Calculated properties

When rhombohedral Bi (space group R-3m) (-1.5% biaxial strain in the (0001) plane, other dimensions held) is calculated with DFT (PBEsol), the lowest ω_opt(Γ) (< 0 if imaginary) is 68.33 cm^-1. In the lab, Al2Se3 (Cc) shows a band gap of 3.1 eV. We ran GW (G0W0 from PBE) on Al2Se3 (space group Cc, #9) and found that its calculated lowest direct bandgap is 3.183 eV. When double perovskite Ba2ScNbO6 is calculated with DFT (PBEsol), the isotropic shear modulus μ (Hill approximation) is 98.89 GPa, the Young's modulus E in the Hill approximation is 246.0 GPa, the Poisson's ratio from the Hill-averaged bulk and shear moduli is 0.244, the polycrystalline P-wave velocity is 6.916 km/s and the polycrystalline shear wave velocity is 4.026 km/s. We ran PBE+D3 on ilmenite MgSnO3 (under 2.5 GPa) and found that its electron effective mass is 0.28 m_e.